DFT results

Compound & Space group & System & Functional & Computed E$_{gap}$ [eV] & lab value \\
\hline
Sn3S2Se4 & C2/m & - & HSE06 & 1.32 & - \\
CrSSe & P3m1 & -0.5% biaxial strain in the (0001) plane & rev-vdW-DF2 & 0.00 & - \\
GaAl3N4 & Pm & -3% uniaxial strain along [100], other dimensions held & PBE0@PBE & 5.50 & Al0.75Ga0.25N (alloy, wurtzite, P63mc): band gap = 5.25 eV (film, 300 K, deep-UV photoluminescence) \\
Zr3Hf3N8 & Imm2 & - & HSE03 & 1.55 & - \\